First-principles data

formula & space group & case & theory & remark & result & experiment \\
\hline
alpha-nickel(II) sulfide & - & +2.4% shear deformation between [11-20] and [1-100] & CHGNet 0.3.0 (machine-learned potential) & - & softest optical mode frequency at q = 0 (negative if unstable) -144.8 cm⁻¹ & - \\
tetragonal ordered Cs0.5K0.5HF2 & I422, no. 97 & - & DFT-PBEsol & - & theoretical band gap 6.5 eV & - \\
orthorhombic MnCoPtNi & Pmmm, no. 47 & - & MACE-MPA-0 (machine-learned potential) & without LO-TO splitting & highest phonon wavenumber at q = 0 (without LO–TO splitting) 245 cm⁻¹ & - \\
beta-tin nitride & P6_3/m, no. 176 & -3% biaxial strain in (0001), no Poisson relaxation & SCAN & - & strain-induced change in total energy 27.88 meV per atom; average in-plane stress (tensile positive) -9.153 GPa & - \\
tin monoxide (SnO) & - & sheet, biaxially strained in plane by -1% & DFT (LDA) & without LO-TO splitting & highest phonon wavenumber at q = 0 (without LO–TO splitting) 589 cm⁻¹ & - \\
tetragonal EuZn2Ge2 & P4/nmm, no. 129 & - & DFT-PBEsol & - & largest atomic spin magnetic moment 6.547 μ_B & - \\
trigonal ordered CuIn0.5Ga0.5O2 & P-3m1, no. 164 & -2.4% axial strain in the [1-100] direction & DFT-HSE06 & - & theoretical smallest valence-to-conduction band gap at the same k-point 3.012 eV & - \\
monoclinic ZnTiWO6 & Cm, no. 8 & - & PET-OMat-S+D3(BJ) (machine-learned potential) & - & softest optical mode frequency at q = 0 (negative if unstable) 26.10 cm⁻¹ & - \\
cubic TaZn2 & Fd-3m, no. 227 & uniaxial strain ∥ [111]: +1%, transverse dimensions constant & DFT-PBE & - & mean distance to the closest neighbouring atom 2.657 Å; minimum first-shell coordination distance d_min of Zn 2.510 Å; longest Zn–neighbour distance in the first coordination sphere 2.526 Å & - \\
rhombohedral LiFe6SnGe3 & R3m, no. 160 & -2.4% biaxial strain in (0001), no Poisson relaxation & DFT-PBE & - & average DOS within approximately ±0.4 eV of the Fermi level 0.771 states/eV per atom; spin polarisation of the electronic states near the Fermi level -42.97 %; largest atomic spin magnetic moment 1.861 μ_B; strain-induced change in total energy 15.79 meV per atom; average in-plane stress (tensile positive) -7.259 GPa & - \\
rhombohedral Ag2MnV3O8 & R3m, no. 160 & - & RPBE & not the ground state; doubtful: it includes the strain energy of another functional's geometry & formation energy from the elements -1.5 eV atom⁻¹ & - \\
cubic NiFe & Pm-3m, no. 221 & - & PET-OMat-S (machine-learned potential) & - & volume 11 Å^3/atom & NiFe (P4/mmm): volume 11.49 Å³/atom (diffraction) \\
rhombohedral potassium niobate & R3m, no. 160 & +2% axial strain in the [0001] direction & HSE06@PBE & - & theoretical band gap 4.4 eV & - \\
tetragonal RbGaCuAs2 & P-4m2, no. 115 & - & MS2 & doubtful & average DOS within approximately ±0.2 eV of the Fermi level 0.190 states/eV per atom & - \\
cubic barium titanate & Pm-3m, no. 221 & -1.5% isotropic strain within the (001) plane & optB88-vdW & - & volume 13 Å^3/atom & unstrained BaTiO3 (Pm-3m): volume 12.86 Å³/atom (diffraction) \\
trigonal Hf3NbFe8 & P3m1, no. 156 & +1.6% axial strain in the [0001] direction & DFT-PBE & - & magnetic moment per atom 1.0 μB/atom & - \\